Calculated properties

Measurements on CeRhSb (Pnma) find a volume of 22.53 Å³/atom (293 K, diffraction). Calculations on CeRhSb [F-43m] with r2SCAN yield a mean atomic volume of 23.9 Å³/atom.

With r2SCAN, we obtain for Ca2MgGa3Al4 [P-4m2] a mean atomic volume of 20.6 Å³/atom.

Calculations on Mn5WSc2B2 [P4/mbm] with r2SCAN yield a mean atomic volume of 12.8 Å³/atom.

Calculations on Sn13Ir4Sm3 [Pm-3n] with r2SCAN yield a mean atomic volume of 23.0 Å³/atom.

With r2SCAN, we obtain for HfNi7 [Fm-3m] a mean atomic volume of 11.6 Å³/atom.

Calculations on GdHAt2 [P63/mmc] with r²SCAN+rVV10 yield a mean atomic volume of 28.8 Å³/atom.

Calculations on Ga8Mo3 [C2/m] with r2SCAN yield a mean atomic volume of 15.0 Å³/atom.

With r2SCAN, we obtain for ZrFeZn11 [C2/m] a mean atomic volume of 14.4 Å³/atom.

Calculations on Pt6CoTi [P4/mmm] with r2SCAN yield a mean atomic volume of 14.8 Å³/atom.

With r²SCAN+U+rVV10, we obtain for CsAgFe2Br8 [P-3] a mean atomic volume of 31.4 Å³/atom.

With r2SCAN, we obtain for AlGa2Y6 [P-62m] a mean atomic volume of 27.1 Å³/atom.

With r2SCAN, we obtain for Zn2Au5Mg [Fmm2] a mean atomic volume of 16.6 Å³/atom.

Measurements on Yb2Na2B2TeO10 (P21/c) find a volume of 11.72 Å³/atom (293 K, diffraction). Calculations on Yb2Na2B2TeO10 [P21/c] with r2SCAN yield a mean atomic volume of 11.7 Å³/atom.

Calculations on Au2CuTa [P4/mmm] with r2SCAN yield a mean atomic volume of 15.9 Å³/atom.

With r²SCAN+rVV10, we obtain for RbLaPuBr6 [P-31c] a mean atomic volume of 39.9 Å³/atom.

Calculations on Ga4Ta2Y [I4/mmm] with r2SCAN yield a mean atomic volume of 17.8 Å³/atom.

Calculations on Al2Ag5La [Immm] with r2SCAN yield a mean atomic volume of 20.2 Å³/atom.

Calculations on Tl2Cs2Te2Se [C2/m] with r²SCAN+rVV10 yield a mean atomic volume of 42.5 Å³/atom.

As measured, C2H7N7O3 (Fdd2) has a volume of 10.28 Å³/atom (293 K, diffraction). Calculations on C2H7N7O3 [Fdd2] with r²SCAN+rVV10 yield a mean atomic volume of 9.8 Å³/atom.

With r2SCAN, we obtain for Au5Ba8 [C2/m] a mean atomic volume of 45.9 Å³/atom.

With r2SCAN, we obtain for NpRb2CsO5 [Immm] a mean atomic volume of 20.6 Å³/atom.

Calculations on Sr4TlSb3O [I4/mcm] with r²SCAN+rVV10 yield a mean atomic volume of 30.6 Å³/atom.

Calculations on CuP4S3I [Cmce] with r²SCAN+rVV10 yield a mean atomic volume of 24.1 Å³/atom.

Calculations on Mo3Mg4O12 [Pnma] with r²SCAN+U yield a mean atomic volume of 12.2 Å³/atom.